{"compound": "trigonal Al1 As4 Ga5 N2", "space_group": "P3m1", "method": "PET-MAD-S 1.6 (machine-learned potential)", "volume [Å³ per atom]": 18.7}
{"compound": "monoclinic Co3 Cu1 Ni4", "space_group": "Cm", "system": "-3% (001) biaxial strain", "method": "DFT-PBEsol", "volume [Å³ per atom]": 10.1}
{"compound": "rhombohedral Ca1 O8 Pd4", "space_group": "R3̄m", "system": "+1.5% (0001) biaxial strain", "method": "DFT-PBEsol", "volume [Å³ per atom]": 14.0}
{"compound": "monoclinic Ge7 Pb3 Sn6", "space_group": "Pm", "system": "at 1 GPa", "method": "DFT-PBEsol", "volume [Å³ per atom]": 29.7}
{"compound": "Ag2WBr6", "space_group": "R-3", "method": "DFT (LDA)", "volume [Å³ per atom]": 25.0}
{"compound": "orthorhombic Hg4 Se1 Te4 Zn1", "space_group": "Imm2", "method": "DFT-r2SCAN", "volume [Å³ per atom]": 32.9}
{"compound": "monoclinic Ag2 Cd1 S2", "space_group": "P2₁/c", "method": "SOGGA", "volume [Å³ per atom]": 19.2}
{"compound": "orthorhombic Bi2 Ge1 S2 Te2", "space_group": "Pmm2", "method": "DFT-PBEsol", "volume [Å³ per atom]": 29.5}
{"compound": "rhombohedral Al5 As4 In2 Sb3", "space_group": "R3m", "method": "PET-OMat-S (machine-learned potential)", "volume [Å³ per atom]": 27.9}
{"compound": "Pt6AlIn", "space_group": "P4/mmm", "system": "P4/mmm order with 67% unlike pairs", "method": "DFT-r2SCAN", "volume [Å³ per atom]": 15.5}
{"compound": "orthorhombic hafnium(IV) selenide", "space_group": "Pca2₁", "method": "OFR2", "volume [Å³ per atom]": 22.2}
{"compound": "hexagonal Au1 Bi1 Ca1", "space_group": "P6₃/mmc", "method": "DFT-PBEsol", "volume [Å³ per atom]": 26.4, "observed": "Au1 Bi1 Ca1 (F-43m): volume 26.80 Å³/atom (diffraction)"}
{"compound": "ErAgTe2", "space_group": "P-421m", "system": "at 2 GPa", "method": "DFT-r2SCAN", "volume [Å³ per atom]": 28.3}
{"compound": "trigonal Pt2 Rh1 Ru3", "space_group": "P3m1", "method": "DFT-HSE06", "volume [Å³ per atom]": 13.9}
{"compound": "B2 PdCu", "space_group": "Pm3̄m", "method": "DFT-HSE06", "volume [Å³ per atom]": 13.5, "observed": "volume 13.34 Å³/atom (diffraction)"}
{"compound": "orthorhombic Al2 Fe1 La3 O9", "space_group": "Cmmm", "system": "-1.6% uniaxial strain parallel to [010]", "method": "DFT-r2SCAN", "volume [Å³ per atom]": 11.1}
{"compound": "beta-GaSe", "space_group": "P63/mmc", "method": "MACE-MPA-0+D3(BJ) (machine-learned potential)", "volume [Å³ per atom]": 24.8, "observed": "volume 24.24 Å³/atom (diffraction)"}
{"compound": "Li3SbSSe3", "space_group": "R3m", "method": "r²SCAN0", "volume [Å³ per atom]": 30.9}
{"compound": "Al3In3P2N3Sb", "space_group": "Pmm2", "method": "DFT-PBEsol", "volume [Å³ per atom]": 18.2}
{"compound": "Nb3CrC2N2", "space_group": "P3m1", "system": "spins ferromagnetic", "method": "DFT-PBEsol", "volume [Å³ per atom]": 10.2}
{"compound": "monoclinic Ba1 Ge1 Na2 S1 Se3", "space_group": "Cm", "method": "SevenNet-0 (machine-learned potential)", "volume [Å³ per atom]": 28.0}
{"compound": "corundum-type divanadium trioxide", "method": "MS-B86bl", "volume [Å³ per atom]": 10.3, "observed": "volume 9.86 Å³/atom (diffraction)"}
{"compound": "orthorhombic Cd1 Pt1 Zn7", "space_group": "Fmm2", "method": "DFT-PBEsol", "volume [Å³ per atom]": 14.5}
{"compound": "monoclinic Al1 Bi1 O3", "space_group": "P2₁/m", "method": "DFT-r2SCAN", "volume [Å³ per atom]": 13.1}
{"compound": "tetragonal Ca2 In1 La1 Si1", "space_group": "I4mm", "method": "DFT-r2SCAN", "volume [Å³ per atom]": 29.7}
{"compound": "HfZrPdS6", "space_group": "P1", "system": "-1% biaxial strain in the (010) plane", "method": "r²SCAN+D3(BJ)", "volume [Å³ per atom]": 20.5}
{"compound": "tetragonal Ga2 Se1 Si1", "space_group": "I4̄2d", "method": "PBEsol+D3", "volume [Å³ per atom]": 22.9}
{"compound": "trigonal Bi2 O6 U1", "space_group": "P3̄m1", "system": "+3% (0001) biaxial strain", "method": "SevenNet-0+D3(BJ) (machine-learned potential)", "volume [Å³ per atom]": 14.3}
{"compound": "stannite copper cadmium tin sulphide", "space_group": "I4̄2m", "system": "+0.5% uniaxial strain parallel to [110]", "method": "SOGGA", "volume [Å³ per atom]": 20.5}
{"compound": "monoclinic As3 Ga7 N2 P2", "space_group": "Cm", "method": "r²SCAN+rVV10", "volume [Å³ per atom]": 18.1}
{"compound": "θ-aluminum(III) oxide", "system": "+1.2% uniaxial strain parallel to [100]", "method": "DFT-r2SCAN", "volume [Å³ per atom]": 9.4, "observed": "unstrained Al2O3 (C2/m): volume 9.37 Å³/atom (diffraction)"}
{"compound": "tetragonal As2 Cu2 Hf2 Si1 Sn1", "space_group": "P4̄m2", "method": "r²SCAN+SOC", "volume [Å³ per atom]": 17.0}